At the B3LYP level, chalcopyrite zinc germanium diphosphide (on the r2SCAN structure) shows a calculated band gap Eg of 2.4 eV. As measured, it has a band gap of 2.05 eV (experimental pseudodirect gap quoted from Landolt-Börnstein).
At the LC-ωPBE level, chalcopyrite lithium gallium ditelluride (on the r2SCAN+rVV10 structure) shows a calculated band gap Eg of 6.8 eV. In the lab, it shows a band gap of 2.31 eV (chalcopyrite).
At the PBE0 level, tetragonal AISe (on the r2SCAN+rVV10 structure) shows a calculated band gap Eg of 1.5 eV. Experiment gives it a band gap of 1.24 eV (chalcopyrite, 300 K).
At the r²SCANh level, EuCd2P2 in P-3m1 shows a calculated band gap Eg of 0.8 eV. As measured, it has a band gap of 1.23 eV (4 K, infrared transmission edge).
At the RPBE level, strontium aluminum niobate in Fm-3m shows a calculated band gap Eg of 3.0 eV.
According to DD-RSH-CAM with spin-orbit coupling, K2Au2SnS4 in P-1 (on the r2SCAN+rVV10 structure) has a calculated band gap Eg of 3.4 eV. As measured, it has a band gap of 2.75 eV (triclinic).
According to r²SCAN+rVV10, KInSe2 in C2/c has a calculated band gap Eg of 2.1 eV. As measured, KInSe2 (C2/c) has an optical gap of 2.71 eV (at an unstated temperature, from a Tauc plot of absorption, on a film).
At the HISS level, tantalum nickel sulfide in Cmcm (on the r2SCAN+rVV10 structure) shows a calculated band gap Eg of 0.7 eV. When it is measured, the band gap is 0.3 eV (single crystal, 15 K, electronic Raman scattering).
According to HSE06, corrected for spin-orbit coupling, thallium gallium ditelluride in I4/mcm has a calculated band gap Eg of 0.8 eV. In the lab, it shows a band gap of 0.84 eV (thermal gap from electrical transport).
According to G0W0@HSE06, marcasite-type osmium diphosphide (on the r2SCAN structure) has a calculated band gap Eg of 1.3 eV. Experimentally, it has an optical gap of 1.2 eV (ceramic, 298 K, diffuse reflectance).
According to optB86b-vdW, foordite (tin niobate) has a calculated band gap Eg of 1.9 eV. In experiments on it, the optical gap is 2.3 eV (powder, diffuse reflectance).
At the B3LYP level, Na3Li(SO4)2·6H2O in R3c shows a calculated band gap Eg of 7.1 eV.